MS2 predicts that hexagonal ZnS (uniaxial strain ε = +1% along [0001]) has an energy difference ΔE with respect to the unstrained lattice of 0.629 meV per atom and a uniaxial stress σ (positive in tension) of 1.235 GPa.

PBEsol gives orthorhombic MoSnO5 [Pmn21] a ΔHf of -1.75 eV/atom.

LDA predicts that cubic MoTi [Pm-3m] has a ΔHf of -0.09 eV/atom.

r2SCAN+D3(BJ) predicts that Ca3Ag3PAs2 [P-6] has a ΔHf of -0.92 eV/atom.

PBEsol gives orthorhombic TaHf2TiSi4 [Pmmm] a density of states within about 0.2 eV of the Fermi energy of 0.528 states/eV per atom.

PBE gives B2 AuZn [Pm-3m] (-2% biaxial strain in the (001) plane) a V/N of 16.2 Å³/atom. Experimentally, unstrained AuZn (Pm-3m) has a volume of 15.58 Å³/atom (diffraction).

SevenNet-0 (machine-learned potential) predicts that ThOs2Si2 [I4/mmm] (+1.5% uniaxial strain along [001]) has a V/N of 17.7 Å³/atom.

PET-OMat-S (machine-learned potential) gives tetragonal Co2RhTa [P4/mmm] ((100) biaxial strain, ε = +0.75%) a frequency of the lowest Γ-point optical mode (negative values denote imaginary frequencies) of 130.1 1/cm.

Stillinger-Weber (force field) predicts that trigonal ordered Cd0.75Zn0.25Se [P3m1] ((0001) biaxial strain, ε = -0.75%) has an energy difference ΔE with respect to the unstrained lattice of 1.152 meV per atom and a mean biaxial stress (tension positive) of -0.941 GPa.

r²SCAN gives cubic InNi2Ag [F-43m] a V/N of 14.5 Å³/atom.

PBE predicts that InAgCs2Cl6 double perovskite [Fm-3m] (under 1 GPa pressure) has a V/N of 29.2 Å³/atom. In experiments on InAgCs2Cl6 (Fm-3m) at ambient pressure, the volume is 28.68 Å³/atom (213 K, diffraction).

PET-OMat-S (machine-learned potential) gives monoclinic SnC5Si2 [Cm] a bulk modulus K of 177 GPa.

r²SCAN gives Mg2Bi [P-6m2] a computed VBM–CBM gap of 0.00 eV.

PBE+U predicts that trigonal FeCuSrF6 [P-31c] has a cell parameter a of 5.467 Å and a lattice constant c of 10.43 Å.

PBEsol predicts that trigonal YbGeP2 [P3m1] (under 1 GPa pressure) (remark: doubtful) has a density of states within about 0.2 eV of the Fermi energy of 0.332 states/eV per atom and a mean carrier speed at the Fermi energy of 3.132 10⁵ m/s.

LDA gives tetragonal ZrCo2Si2 [I4/mmm] (uniaxial strain ε = -2.25% along [110]) a frequency of the lowest Γ-point optical mode (negative values denote imaginary frequencies) of 174.7 1/cm.

LDA gives orthorhombic Pt3FeMn2 [Cmmm] a computed VBM–CBM gap of 0.00 eV.

PBEsol predicts that orthorhombic Ni5CuPtMn [Pmmm] has a density of states within about 0.2 eV of the Fermi energy of 1.350 states/eV per atom, a near-EF spin polarization of -29.95 % and a max. atomic spin moment ms of 3.216 μ_B.

PET-OMat-S (machine-learned potential) predicts that hexagonal PbZnPd4 [P-6m2] has a ΔHf of -0.29 eV/atom.

PBE0 gives trigonal CrCl3 [P3212] a computed VBM–CBM gap of 4.67 eV. Measurements on CrCl3 (monoclinic layered, C2/m) find an optical gap of 3.1 eV (optical transmission).

SevenNet-0 (machine-learned potential) predicts that monoclinic Mo2W3HfN6 [C2/m] (remark: without LO-TO splitting) has an ω_max(Γ) of 774 1/cm.

PBE gives tetragonal Cd2K4CS2 [P4/mmm] (under 1 GPa pressure) a V/N of 26.7 Å³/atom.

PBE gives cubic ZrBaO3 (initial space group P4mm) a computed VBM–CBM gap of 3.17 eV. Experimentally, it has a band gap of 5.0 eV (perovskite, powder, optical spectroscopy).

PBE predicts that tetragonal Bi2Co2BaO [P4/mmm] ((001) biaxial strain, ε = -2.25%) (remark: doubtful) has a lattice constant c of 9.528 Å.

PBE gives monoclinic ZnPdMg4 [C2/m] a shortest Pd nearest-neighbour distance of 2.753 Å and a longest Pd bond length in the first coordination shell of 2.768 Å.

PBE gives Cr3Fe3Sn2 [P-6m2] (-2% uniaxial strain along [0001]) a total magnetic moment per atom of 0.89 μ_B/atom.

PBEsol+SOC predicts that a sheet of WSnS4 has a WF of 5.55 eV.

PBE gives orthorhombic CaBe3O4 [Amm2] a frequency of the lowest Γ-point optical mode (negative values denote imaginary frequencies) of -81.68 1/cm.

r²SCAN gives h-BN (biaxially strained by +2.4% in the (0001) plane, cell otherwise fixed) a CBM effective mass of 0.54 m_0.

Tersoff (force field) predicts that wurtzite Si0.5Ge0.5 [P63mc] (uniaxial strain ε = -1.2% along [11-20]) has a frequency of the lowest Γ-point optical mode (negative values denote imaginary frequencies) of 126.5 1/cm.

r²SCAN gives cubic AlAuY [F-43m] a density of states within about 0.2 eV of the Fermi energy of 1.347 states/eV per atom and a mean carrier speed at the Fermi energy of 2.190 10⁵ m/s.

PET-OMat-S (machine-learned potential) gives orthorhombic ordered IrGe0.5Si0.5 [Pmn21] a ΔHf of -0.49 eV/atom.